Computed values

tetragonal ordered BaSe0.5Te0.5 (P4/mmm, no. 123) by GLLB-SC -> calculated bandgap 3.51 eV
rhombohedral ordered AlP0.6Sb0.4 (R3m, no. 160) by PET-OMat-S (machine-learned potential) -> lowest zone-center optical phonon frequency (negative if imaginary) 38.63 cm^-1
tetragonal Ba2HfO4 (I4/mmm, no. 139), in the Ba2GeO4 lattice by DFT-r2SCAN -> calculated minimum vertical band gap 3.893 eV
orthorhombic VWO5 (Amm2, no. 38) by DFT-PBEsol -> E_form -2.21 eV atom⁻¹
rhombohedral LaFeO3 (R-3c), at 7.5 GPa by PBEsol+SOC -> calculated bandgap 0.00 eV
CoCuAl2 (Cmme) by DFT-r2SCAN (remark: doubtful) -> λ_e-ph 0.113, conduction-electron mean free path at 300 K 79.39 nm
wolframite-type MgMoO4 (P2/c) by DFT-HSE06 -> calculated minimum vertical band gap 3.960 eV; vs observed: MgMoO4 (C2/m): optical gap = 4.97 eV (the energy at which the edge's Urbach tails converge, from 100 to 500 K, by optical absorption, on a single crystal)
CuAu-ordered Ga0.5Al0.5As, pressure: 4 GPa by DFT-HSE06 -> calculated bandgap 2.03 eV
monoclinic SnPbGe3Si3 (Pm, no. 6) by DFT-PBEsol -> density of electronic states g(E) within roughly 0.4 eV on either side of the Fermi level 0.111 states/eV per atom
orthorhombic PdSi2P3 (Imm2, no. 44) by MACE-MPA-0 (machine-learned potential) -> volume 18.3 Å³/atom
orthorhombic Zr3SiSe (Cmcm, no. 63), (001) in-plane biaxial strain of +2.4%, no out-of-plane cell relaxation by MACE-MPA-0 (machine-learned potential) (remark: without LO-TO splitting) -> maximum zone-center phonon frequency (no LO-TO splitting) 303 cm^-1
monoclinic ordered CaAl0.5Ga0.5TaO5 (C2, no. 5) by DFT-r2SCAN (remark: doubtful: the cell and its end members may not have kept one structure) -> ΔH_mix relative to CaAlTaO5 (C2/c) and CaGaTaO5 (C2/c) 0.528 meV atom⁻¹
B19 WIr, (100)-plane biaxial strain: +0.75% by DFT-PBEsol -> lowest zone-center optical phonon frequency (negative if imaginary) 101.8 cm^-1
Ti6CoCuRh4 (I4/mmm) by PET-OMat-S (machine-learned potential) (remark: doubtful: the cell and its end members may not have kept one structure) -> ΔH_mix relative to Ti3CoRh2 (P4/mmm) and Ti3CuRh2 (P4/mmm) 11.86 meV atom⁻¹
YTi2Rh3 (P4/mmm) by DFT-HSE06 (remark: doubtful: it includes the strain energy of another functional's geometry) -> E_form -0.98 eV atom⁻¹
TiPtAg (P4/nmm) by DFT-HSE06 (remark: without LO-TO splitting) -> maximum zone-center phonon frequency (no LO-TO splitting) 270 cm^-1
tetragonal YCuOTe (P4/nmm, no. 129) by CAM-B3LYP -> calculated minimum vertical band gap 5.618 eV
LaAgPdIn (R3m) by PET-OMat-S (machine-learned potential) (remark: without LO-TO splitting) -> maximum zone-center phonon frequency (no LO-TO splitting) 155 cm^-1
trigonal Al6N5As (P31m, no. 157) by DFT-r2SCAN -> volume 11.9 Å³/atom
cubic Ca2AgSb (Fm-3m, no. 225) by PET-MAD-S 1.6 (machine-learned potential) -> E_form -0.74 eV atom⁻¹
tetragonal PdAuNi2Sn8 (I4/mmm, no. 139) by PET-OMat-S (machine-learned potential) -> Hill-averaged shear modulus G_H 8.66 GPa, Young's modulus (Voigt–Reuss–Hill average) 24.96 GPa, highest Γ-point phonon frequency of the simulation cell 152.1 cm^-1, ΔH_mix relative to PdNiSn4 (P4/mmm) and AuNiSn4 (P4/mmm) 5.205 meV atom⁻¹, Poisson's ratio (Voigt–Reuss–Hill average) 0.441, longitudinal wave velocity of the polycrystalline aggregate 3.137 km/s
In4AlPAs4 (Imm2), +1% uniaxial strain along [100] by DFT-PBEsol -> volume 26.6 Å³/atom
tetragonal Al2SnSe (I-42d, no. 122) by PET-MAD-S 1.6 (machine-learned potential) -> E_form -0.27 eV atom⁻¹
WCo (Pmma), +1.5% biaxial strain in the (001) plane by DFT (LDA) -> density of electronic states g(E) within roughly 0.2 eV on either side of the Fermi level 0.858 states/eV per atom, avg. Fermi velocity v_F 3.740 10⁵ m/s, total energy per atom referenced to zero strain 11.36 meV atom⁻¹, mean in-plane stress (negative in compression) 8.990 GPa